Computed values

Cu1 Mn1 (R-3m) was studied in PBEsol (remark: doubtful), where its length of lattice vector a equals 2.442 angstrom, its lattice constant c equals 12.72 angstrom, its ρ equals 8.986 g/cm^3 and its average nearest-neighbor distance ⟨dNN⟩ equals 2.442 angstrom. Within rev-vdW-DF2, Ge2 Pb1 Sn1 Te5 (P3m1) (under 0.5 GPa pressure) is found to have a length of lattice vector a of 4.252 angstrom, a ρ of 6.882 g/cm^3, an average nearest-neighbor distance ⟨dNN⟩ of 2.951 angstrom, a d_min(Te–first shell) of 2.872 angstrom and a ΔV/V0 of -1.423 %. Within PBE+U, F7 Fe1 Li2 Mn1 (Imm2) is found to have a length of lattice vector a of 7.672 angstrom, a unit cell dimension b of 10.85 angstrom and a lattice constant c of 6.998 angstrom. Si4 Ti3 Zr1 (Pmm2) was studied in PBEsol, where its length of lattice vector a equals 3.660 angstrom, its unit cell dimension b equals 7.497 angstrom, its lattice constant c equals 4.429 angstrom, its ρ equals 4.745 g/cm^3 and its average nearest-neighbor distance ⟨dNN⟩ equals 2.606 angstrom. Fe1 Ni6 Pt1 (Fm-3m) ((111) in-plane biaxial strain of -1%) was studied in PBE, where its length of lattice vector a equals 7.178 angstrom, its ρ equals 10.84 g/cm^3, its average nearest-neighbor distance ⟨dNN⟩ equals 2.524 angstrom, its d_min(Pt–first shell) equals 2.524 angstrom, its distance from platinum to the furthest atom in its first coordination sphere equals 2.552 angstrom and its out-of-plane strain normal to (111) equals 0.639 %. In experiments on TiAg (P4/nmm) at ambient pressure, a = 2.903 Å. Within PBEsol, gamma-CuTi-type TiAg (under 3 GPa pressure) is found to have a length of lattice vector a of 2.849 angstrom, a lattice constant c of 7.980 angstrom, a ρ of 7.984 g/cm^3, an average nearest-neighbor distance ⟨dNN⟩ of 2.799 angstrom, a d_min(Ti–first shell) of 2.749 angstrom and a distance from titanium to the furthest atom in its first coordination sphere of 2.870 angstrom. Within PBE, scandium niobate (ScNbO4) (P-4m2) (under 16 GPa pressure) is found to have a length of lattice vector a of 3.449 angstrom, a lattice constant c of 5.048 angstrom, a ρ of 5.583 g/cm^3, an average nearest-neighbor distance ⟨dNN⟩ of 2.000 angstrom, a d_min(O–first shell) of 1.968 angstrom and a distance from oxygen to the furthest atom in its first coordination sphere of 2.032 angstrom. K1 La1 O6 Ti2 (Amm2) was studied in PBE, where its length of lattice vector a equals 7.860 angstrom, its unit cell dimension b equals 5.586 angstrom, its lattice constant c equals 5.606 angstrom, its ρ equals 4.989 g/cm^3 and its average nearest-neighbor distance ⟨dNN⟩ equals 2.066 angstrom.